NaCl-type scandium arsenide | GGA-PBEsol | calculated density: 5.027 g cm⁻³ | mean nearest-neighbour (NN) spacing: 2.705 angstrom | unit-cell parameter a: 5.411 angstrom | mean As-site bond distance (CN = 6): 2.705 angstrom [experiment: a = 5.487 Å (NaCl type)]
ordered Si0.5Sn0.5 in R-3m | r²SCAN | calculated density: 4.502 g cm⁻³ | mean nearest-neighbour (NN) spacing: 2.553 angstrom | unit-cell parameter a: 4.206 angstrom | c: 21.20 angstrom | mean Sn-site bond distance (CN = 4): 2.690 angstrom
intermetallic Y3MgTl2 in P-3m1 | GGA-PBEsol | calculated density: 7.478 g cm⁻³ | mean nearest-neighbour (NN) spacing: 3.151 angstrom | unit-cell parameter a: 5.250 angstrom | c: 6.510 angstrom | average distance from Tl to its 8 nearest neighbors: 3.218 angstrom | average distance from Mg to its 8 nearest neighbors: 3.279 angstrom
molybdenum ruthenium silicide MoRuSi in F-43m | GGA-PBEsol | calculated density: 7.847 g cm⁻³ | mean nearest-neighbour (NN) spacing: 2.492 angstrom | unit-cell parameter a: 5.754 angstrom | mean Mo-site bond distance (CN = 4): 2.492 angstrom
mercury sulfide in P6_3mc | GGA-PBEsol | calculated density: 7.564 g cm⁻³ | mean nearest-neighbour (NN) spacing: 2.549 angstrom | unit-cell parameter a: 4.165 angstrom | c: 13.60 angstrom | mean Hg-site bond distance (CN = 4): 2.550 angstrom [experiment: HgS (alpha, P3121): density = 8.1 g/cm³ (298 K)]
Ga2AlP2Sb in I-4m2 | GGA-PBEsol | calculated density: 4.252 g cm⁻³ | mean nearest-neighbour (NN) spacing: 2.427 angstrom | unit-cell parameter a: 4.020 angstrom | c: 16.92 angstrom | mean Sb-site bond distance (CN = 4): 2.582 angstrom
In2GaN3 in Immm | GGA-PBEsol | calculated density: 8.155 g cm⁻³ | mean nearest-neighbour (NN) spacing: 2.204 angstrom | unit-cell parameter a: 3.179 angstrom | unit cell dimension b: 4.554 angstrom | c: 9.603 angstrom | mean In-site bond distance (CN = 6): 2.297 angstrom
Zn2SO in P-4m2 | GGA-PBEsol | calculated density: 4.887 g cm⁻³ | mean nearest-neighbour (NN) spacing: 2.092 angstrom | average distance from S to its 4 nearest neighbors: 2.275 angstrom | average distance from O to its 4 nearest neighbors: 2.030 angstrom
Mg2Si in Fm-3m, -2.25% biaxial strain in the (001) plane | r²SCAN | calculated density: 2.086 g cm⁻³ | mean nearest-neighbour (NN) spacing: 2.707 angstrom | min. Si–1NN distance: 2.707 angstrom | maximum distance from Si to its first-shell neighbors: 2.707 angstrom | out-of-plane strain normal to (001): 0.882 % [experiment: unstrained Mg2Si (Fm-3m): density = 1.95 g/cm³]
L12 ScPd3 in Pm-3m | GGA-PBEsol | calculated density: 9.867 g cm⁻³ | mean nearest-neighbour (NN) spacing: 2.788 angstrom | unit-cell parameter a: 3.943 angstrom | mean Sc-site bond distance (CN = 12): 2.788 angstrom [experiment: a = 3.958 Å (diffraction)]
intermetallic Ca3Tl2Cd in P-3m1 | GGA-PBEsol | calculated density: 6.483 g cm⁻³ | mean nearest-neighbour (NN) spacing: 3.268 angstrom | unit-cell parameter a: 5.369 angstrom | c: 6.581 angstrom | average distance from Tl to its 8 nearest neighbors: 3.287 angstrom | average distance from Cd to its 8 nearest neighbors: 3.292 angstrom
zinc-blende GaP in F-43m, +0.5% biaxial strain in the (001) plane | GGA-PBEsol | calculated density: 4.139 g cm⁻³ | mean nearest-neighbour (NN) spacing: 2.359 angstrom | min. P–1NN distance: 2.359 angstrom | maximum distance from P to its first-shell neighbors: 2.359 angstrom | out-of-plane strain normal to (001): -0.504 % [experiment: unstrained GaP (zincblende, F-43m): density = 4138 kg/m³, or 4.138 g/cm³ (298 K)]
tungsten vanadium carbide WVC2 in P-3m1 | GGA-PBEsol | calculated density: 10.99 g cm⁻³ | mean nearest-neighbour (NN) spacing: 2.131 angstrom | unit-cell parameter a: 2.878 angstrom | c: 5.450 angstrom | mean W-site bond distance (CN = 6): 2.186 angstrom
rock-salt scandium bismuthide | GGA-PBEsol | calculated density: 8.045 g cm⁻³ | mean nearest-neighbour (NN) spacing: 2.970 angstrom | unit-cell parameter a: 5.941 angstrom | mean Bi-site bond distance (CN = 6): 2.970 angstrom [experiment: a = 5.95 Å (NaCl type)]
rock-salt SiC in Fm-3m | r²SCAN | calculated density: 4.069 g cm⁻³ | mean nearest-neighbour (NN) spacing: 2.015 angstrom | unit-cell parameter a: 4.030 angstrom | minimum distance from Si to any other atom: 2.015 angstrom [experiment: SiC (phase not stated): density = 3180 kg/m³]
CsCl-type PdMg in Pm-3m | GGA-PBEsol | calculated density: 6.999 g cm⁻³ | mean nearest-neighbour (NN) spacing: 2.721 angstrom | unit-cell parameter a: 3.142 angstrom | mean Mg-site bond distance (CN = 8): 2.721 angstrom [experiment: a = 3.16 Å (diffraction)]
chalcopyrite silver indium telluride | GGA-PBEsol | calculated density: 6.014 g cm⁻³ | mean nearest-neighbour (NN) spacing: 2.761 angstrom | unit-cell parameter a: 6.429 angstrom | c: 12.77 angstrom | mean Ag-site bond distance (CN = 4): 2.745 angstrom [experiment: density = 6.12 g/cm³ (chalcopyrite, X-ray), a = 6.42, c = 12.59 Å (chalcopyrite, 298 K)]
intermetallic AgSn in I4_1/amd | GGA-PBEsol | calculated density: 8.992 g cm⁻³ | mean nearest-neighbour (NN) spacing: 3.035 angstrom | unit-cell parameter a: 4.291 angstrom | c: 9.088 angstrom | mean Sn-site bond distance (CN = 12): 3.095 angstrom
ZrTi2HfN4 in P4mm | GGA-PBEsol | calculated density: 8.263 g cm⁻³ | mean nearest-neighbour (NN) spacing: 2.105 angstrom | unit-cell parameter a: 3.114 angstrom | c: 8.738 angstrom | mean Hf-site bond distance (CN = 6): 2.210 angstrom
ordered Al0.75Ga0.25Sb in P-43m | GGA-PBEsol | calculated density: 4.540 g cm⁻³ | mean nearest-neighbour (NN) spacing: 2.661 angstrom | unit-cell parameter a: 6.155 angstrom | average distance from Ga to its 4 nearest neighbors: 2.657 angstrom | average distance from Al to its 4 nearest neighbors: 2.668 angstrom
titanium dibromide in Fm-3m | GGA-PBEsol | calculated density: 4.989 g cm⁻³ | mean nearest-neighbour (NN) spacing: 2.821 angstrom | unit-cell parameter a: 6.515 angstrom | mean Br-site bond distance (CN = 10): 3.083 angstrom [experiment: TiBr2 (CdI2 type, P-3m1): density = 4.66 g/cm³ (X-ray diffraction)]
zinc selenide, -2% biaxial strain parallel to (001) | GGA-PBEsol | calculated density: 5.465 g cm⁻³ | mean nearest-neighbour (NN) spacing: 2.425 angstrom | min. Zn–1NN distance: 2.425 angstrom | maximum distance from Zn to its first-shell neighbors: 2.425 angstrom | out-of-plane strain normal to (001): 2.380 % [experiment: unstrained ZnSe (F-43m): density = 5.263 g/cm³]
lead chloride in Fm-3m | GGA-PBEsol | calculated density: 5.568 g cm⁻³ | mean nearest-neighbour (NN) spacing: 2.998 angstrom | unit-cell parameter a: 6.922 angstrom | mean Cl-site bond distance (CN = 4): 2.998 angstrom [experiment: PbCl2 (Pnma): density = 5.85 g/cm³ (specific gravity)]
yttrium disilicide in R-3m | GGA-PBEsol | calculated density: 3.937 g cm⁻³ | mean nearest-neighbour (NN) spacing: 2.577 angstrom | unit-cell parameter a: 3.746 angstrom | c: 15.11 angstrom | mean Y-site bond distance (CN = 8): 2.970 angstrom [experiment: YSi2 (phase not stated): density = 4.35 g/cm³ (pycnometry)]
tantalum hafnium carbide Ta2HfC3 in I4/mmm | GGA-PBEsol | calculated density: 14.11 g cm⁻³ | mean nearest-neighbour (NN) spacing: 2.225 angstrom | unit-cell parameter a: 3.177 angstrom | c: 13.45 angstrom | mean Hf-site bond distance (CN = 6): 2.254 angstrom
Ca2AsCl in R-3m | GGA-PBEsol | calculated density: 3.068 g cm⁻³ | mean nearest-neighbour (NN) spacing: 2.906 angstrom | unit-cell parameter a: 4.224 angstrom | c: 20.02 angstrom | mean Cl-site bond distance (CN = 6): 3.065 angstrom
LiNiBC in P4/nmm | GGA-PBEsol | calculated density: 3.424 g cm⁻³ | mean nearest-neighbour (NN) spacing: 1.757 angstrom | unit-cell parameter a: 3.383 angstrom | mean Li-site bond distance (CN = 5): 2.355 angstrom
intermetallic Cr3Ga in Pm-3n | GGA-PBEsol | calculated density: 8.042 g cm⁻³ | mean nearest-neighbour (NN) spacing: 2.334 angstrom | unit-cell parameter a: 4.534 angstrom | mean Ga-site bond distance (CN = 12): 2.535 angstrom [experiment: a = 4.645 Å (Cr3Si type)]
AlB2As3 in I-4m2 | GGA-PBEsol | calculated density: 4.595 g cm⁻³ | mean nearest-neighbour (NN) spacing: 2.164 angstrom | unit-cell parameter a: 3.551 angstrom | c: 15.66 angstrom | mean first-shell distance at the As site: 2.120 angstrom
Hf2TiC2N in P-3m1 | GGA-PBEsol | calculated density: 10.90 g cm⁻³ | mean nearest-neighbour (NN) spacing: 2.228 angstrom | unit-cell parameter a: 3.175 angstrom | c: 7.730 angstrom | mean Ti-site bond distance (CN = 6): 2.208 angstrom
vanadium tungsten molybdenum carbide VW2MoC4 in Pmm2 | GGA-PBEsol | calculated density: 11.72 g cm⁻³ | mean nearest-neighbour (NN) spacing: 2.159 angstrom | unit-cell parameter a: 2.876 angstrom | unit cell dimension b: 5.569 angstrom | c: 4.975 angstrom | mean V-site bond distance (CN = 6): 2.153 angstrom
InVNAs in P3m1 | r²SCAN (remark: doubtful) | calculated density: 6.102 g cm⁻³ | mean nearest-neighbour (NN) spacing: 2.178 angstrom | unit-cell parameter a: 3.039 angstrom | c: 8.668 angstrom | mean V-site bond distance (CN = 3): 1.882 angstrom